* MgIn2SnN4 (#121): DFT (PBEsol) lowest zone-center optical phonon frequency (negative if imaginary) 132.3 cm⁻¹
* wurtzite-stannite Cu2CdGeS4, +1% biaxial strain in the (010) plane, other dimensions held: DFT (PBEsol) calculated band gap 0.4 eV; vs experiment: unstrained Cu2CdGeS4 (Pmn21): band gap = 2.04 eV (powder, external quantum efficiency edge)
* EuPtAl2 (#160): MACE-MPA-0 (machine-learned potential) lowest zone-center optical phonon frequency (negative if imaginary) 83.09 cm⁻¹
* AuAlBrI3 (#1): PET-OMat-S+D3(BJ) (machine-learned potential) atomic volume 36 Å³/atom
* Sn2Si4C3Ge3 (#25), +1% biaxial strain in the (010) plane: HSE06 hybrid DFT calculated minimum direct band gap 0.488 eV
* LaLiCu2Ni2 (#164): PET-OMat-S (machine-learned potential) lowest zone-center optical phonon frequency (negative if imaginary) 76.58 cm⁻¹
* V2Ru3Ir3 (#166): optB88-vdW atomic volume 14 Å³/atom
* CoRh2Se4 (#12): MGGAC maximum local spin moment 2.421 μB
* PbSn2ZnS4 (#10): SCAN+rVV10 near-Fermi-level density of states (DOS, window half-width ≈ 0.2 eV) 0.053 states/eV per atom
* PtSi (P63/mmc), on the lattice of PtGe: PET-OMat-S (machine-learned potential) bulk modulus K 104 GPa
* C10H6O6 (#15), at 6 GPa: HSE06+D3 calculated band gap 3.0 eV
* YbRuS3 (#62): DFT (PBEsol) (remark: without LO-TO splitting) highest phonon wavenumber at q = 0 (without LO–TO splitting) 389 cm⁻¹
* rhombohedral double perovskite Ba2BiTaO6, +1.2% shear strain between [1-100] and [0001]: mTASK calculated band gap 3.5 eV; vs experiment: Ba2BiTaO6 (R-3): band gap = 3.2 eV (film, 40 nm, optical absorption)
* BaPtGe (#198), -2% biaxial strain in the (001) plane: DFT (PBEsol) atomic volume 25 Å³/atom; vs experiment: unstrained BaPtGe (P213): volume = 25.59 Å³/atom (diffraction)
* LiCa2CuO4 (P4/mmm): N12 Voigt–Reuss–Hill shear modulus 56.81 GPa, E_Hill 145.8 GPa, elastic constant C11 305.6 GPa, elastic constant C12 55.74 GPa, elastic constant C13 24.32 GPa
* PbMg3SeTe3 (#25): HSE06 hybrid DFT atomic volume 35 Å³/atom
* Co2Ru4Ni6Cu3 (#12): HSE12 near-Fermi-level density of states (DOS, window half-width ≈ 0.4 eV) 0.346 states/eV per atom, spin polarization near EF 2.97 %, maximum local spin moment 2.432 μB
* Ni4Ag (#87): SevenNet-l3i5 (machine-learned potential) Voigt–Reuss–Hill shear modulus 58.82 GPa, E_Hill 159.4 GPa, elastic constant C11 257.3 GPa, elastic constant C12 135.9 GPa, elastic constant C13 160.9 GPa, elastic constant C33 224.2 GPa
* Fr3Bi (P63/mmc): r2SCAN meta-GGA atomic volume 62 Å³/atom
* HgCdZn2TeSe3 (#6): HSE06 hybrid DFT E_f -0.6 eV per atom
* MnCo2Pt8 (#12), on the lattice of MnCo2Ni8: r2SCAN meta-GGA near-Fermi-level density of states (DOS, window half-width ≈ 0.4 eV) 0.760 states/eV per atom, spin polarization near EF 1.21 %, maximum local spin moment 2.986 μB
* MgLa2SiS6 (#148): PBEsol+D3 E_f -1.7 eV per atom
* RbGdTe2 (R-3m): DFT (PBEsol) E_f -1.4 eV per atom
* Ag3Mn3VS8 (R-3m), +0.75% biaxial strain in the (0001) plane: HISS calculated band gap 0.0 eV